formula; space group; case; method; result; measured
L12 Ni3Pt; -; -; DFT (PBEsol); volume 11.7 Å³ per atom; -
orthorhombic NiFe5; No. 65; sheared by +4.5% between the [100] and [010] axes; EAM (force field); "energy relative to the unstrained cell 1.533 meV/atom; shear stress 0.991 GPa"; -
orthorhombic PtSi; -; biaxial ε∥ = +2%, (001) plane; DFT (LDA); volume 15.1 Å³ per atom; unstrained PtSi (Pnma): volume = 14.95 Å³/atom (diffraction)
Rb3Ag3Bi2; P-6m2; on the lattice of K3Ag3Bi2; DFT (r2SCAN); "mean distance to the nearest neighbour 3.078 Å; mean distance from the Rb site to its first shell of neighbours 3.478 Å"; -
cubic ZrCoF6; -; -; r2SCAN+rVV10; volume 16.2 Å³ per atom; volume = 15.93 Å³/atom (diffraction)
orthorhombic SnO; No. 36; under 4 GPa pressure; rev-vdW-DF2; volume 16.0 Å³ per atom; SnO (Cmc21) at ambient pressure: volume = 19.88 Å³/atom (diffraction)
trigonal Al3B5N8; No. 156; under 3 GPa pressure; rVV10; theoretical band gap 0.00 eV; -
triclinic BPO4; No. 1; -; PBE0@PBE; theoretical band gap 8.49 eV; -
rhombohedral Ni2BaAs2O8; No. 148; with the lattice vectors of BaNi2P2O8; TPSS; theoretical band gap 2.16 eV; -
monoclinic B3N2As; No. 12; -; GFN1-xTB (tight binding); volume 9.5 Å³ per atom; -
SiGe7; Amm2; +1% uniaxial strain along [010]; DFT (PBE); "lattice constant a 4.054 Å; lattice constant b 8.190 Å; lattice constant c 11.39 Å; density 4.711 g/cm³; mean distance to the nearest neighbour 2.471 Å; shortest distance from Ge to its first shell of neighbours 2.456 Å"; -
trigonal Al3GaN4; No. 156; +1.6% [0001] uniaxial strain; DFT (r2SCAN); "energy relative to the unstrained cell 2.997 meV/atom; uniaxial stress, positive in tension 5.787 GPa"; -
demicheleite-(Cl) (BiSCl); -; -; r2SCAN+rVV10; theoretical smallest direct gap 2.158 eV; band gap = 1.89 eV (SbSI type)
rhombohedral AlInSc3N5; No. 160; -; DFT (PBE); volume 11.2 Å³ per atom; -
rhombohedral Ta2LiNaO6; No. 146; -; DFT (PBE); volume 11.7 Å³ per atom; -
β-Mo2N; -; -; DFT (LDA); density of states within about 0.2 eV of the Fermi level 0.661 states/eV per atom; -